When orthorhombic LaGaO3 is calculated with B3LYP, the static permittivity is 28.2. In the lab, it shows a static permittivity of 25 (distorted perovskite).
When B2 YIr (Pm-3m) is calculated with HSE, the spin moment of Ir is 0.66 μB.
When Y5Sn3 (P63/mcm) is calculated with HSE06+D3, the lattice constant a is 8.812 Å and the lattice constant c is 6.433 Å. Measurements on it find a = 8.902, c = 6.536 Å (precipitate in Ti alloy).
When chalcopyrite CdGeAs2 (on the r2SCAN+rVV10 structure) is calculated with HSE06 with spin-orbit coupling, the calculated band gap is 0.46 eV. As measured, CdGeAs2 (I-42d) has a band gap of 0.54 eV (chalcopyrite).
We ran LDA on La3CuO2S3 (Pnma, orthorhombic) and found that its energy of formation is -2.60 eV/atom.
We ran r²SCAN on olivine-type Mg2GeSe4 and found that its volume is 24.0 Å³/atom.
We ran PBE0 on TiAu2 (I4/mmm) and found that its volume is 16.9 Å³/atom. When it is measured, the volume is 16.74 Å³/atom (diffraction).
When PdSe (P42/mbc, tetragonal) is calculated with vdW-DF-cx, the energy of formation is -0.29 eV/atom.
We ran r2SCAN+U+rVV10 on MoI2 (Cmce, orthorhombic) and found that its volume is 35.2 Å³/atom. Experiment gives it a volume of 34.64 Å³/atom (diffraction).
We ran optB86b-vdW on O'3-NaNiO2 and found that its spin moment of Ni is 0.70 μB. As measured, it has an ordered moment of 1 μB (monoclinic Jahn-Teller distorted layered structure, powder, for Ni, neutron diffraction).
We ran CAM-B3LYP on hexagonal InGaO3 (P63/mmc) (on the r2SCAN structure) and found that its calculated band gap is 6.37 eV. Experiment gives InGaO3 (β-Ga2O3 type, C2/m) a band gap of 3.3 eV (approximate).
We ran HSE06+D3 on Co3O4 (Fd-3m, cubic) (remark: D3 may have made this false) and found that its spin moment of Co is 2.46 μB. Measurements on Co3O4 (Fd-3m) find an ordered moment of 3.4 μB (spinel, for Co, neutron diffraction).
When chalcopyrite LiInTe2 (I-42d) is calculated with r²SCAN, the volume is 33.7 Å³/atom.
We ran vdW-DF-cx on YbAs (Fm-3m, cubic) and found that its net moment is 0.00 μB/atom.
When rock-salt RbCl is calculated with PBE+D3 (remark: of the electrons alone, at long wavelengths), the refractive index is 1.53 and the birefringence is 0.000. As measured, RbCl (Fm-3m) has a refractive index of 1.46 (at 10600 nm).
We ran HSE on perovskite KMgF3 (Pm-3m) and found that its lattice constant a is 4.005 Å. Experimentally, it has a = 3.973 Å (perovskite).
We ran revPBE+D3 on RhPb (P6/mmm) and found that its volume is 20.6 Å³/atom. Measurements on it find a volume of 20.61 Å³/atom (diffraction).
When monoclinic LaPO4 is calculated with B3LYP, the lattice constant a is 6.574 Å, the lattice constant b is 7.162 Å, the lattice constant c is 8.344 Å and the cell angle β is 125.98 degrees. Measurements on it find a = 6.839, b = 7.075, c = 6.508 Å (monazite, P21/n setting, powder XRD, on the paper's own axes).
When paraelectric RbH2PO4 (I-42d, tetragonal) is calculated with revPBE+D3, the volume is 13.2 Å³/atom. Measurements on RbH2PO4 (Fdd2) find a volume of 13.04 Å³/atom (diffraction).
When chalcopyrite CuAlSe2 is calculated with MS2, the volume is 21.4 Å³/atom. As measured, it has a volume of 21.54 Å³/atom (diffraction).
When tetradymite-type Sb2Te2Se (R-3m) is calculated with r2SCAN+rVV10, the energy of formation is -0.20 eV/atom.
When CePO4 (P21/c, monoclinic) is calculated with B3LYP, the isotropic shear modulus is 51.2 GPa, the isotropic Young's modulus is 133 GPa, the isotropic Poisson's ratio is 0.297, the elastic constant C11 is 232 GPa, the elastic constant C12 is 71.3 GPa and the elastic constant C13 is 71.6 GPa. When CePO4 (P21/c) is measured, the shear modulus is 58 GPa (polycrystal) and the Young's modulus is 150 GPa (polycrystal).
We ran r2SCANh on bismuthinite (Bi2S3) and found that its elastic constant C33 is 57.3 GPa, its elastic constant C44 is 29.9 GPa and its elastic constant C66 is 2.8 GPa.
We ran GGA-PBEsol on LiNiPO4 (Pnma) and found that its highest phonon at Γ with LO-TO splitting is 1121 cm⁻¹.
We ran B3LYP on scheelite-type SrMoO4 (I41/a, tetragonal) and found that its highest phonon at Γ with LO-TO splitting is 920 cm⁻¹.
When spinel CdCr2O4 is calculated with AM05, the lattice constant a is 8.564 Å. Experimentally, it has a = 8.6 Å (H1_1 (spinel type), diffraction).
We ran BLYP on weissbergite (TlSbS2) and found that its electronic permittivity is 6.61. As measured, it has an electronic permittivity of 10.732 (300 K, refractive index dispersion).
When LaVI5O16 (P21/c) is calculated with PBE+U, the net moment is 0.04 μB/atom.
When cubic ZnS is calculated with HSEsol, the bulk modulus is 82 GPa. Experiment gives it a bulk modulus of 77.6 GPa (zincblende).
When TmAu3 (Pmmn) is calculated with r2SCAN+D4, the energy of formation is -0.79 eV/atom.
We ran MACE-MPA-0 (a learned potential that was trained on PBE), at its own relaxed structure and not DFT's on ScCl3 (R-3, rhombohedral) and found that its energy of formation is -2.12 eV/atom. In the lab, it shows a formation enthalpy of -922 kJ/mol (298 K).
When monoclinic CrS is calculated with LDA, the volume is 12.2 Å³/atom. Experimentally, CrS (P63/mmc) has a volume of 14.81 Å³/atom (diffraction).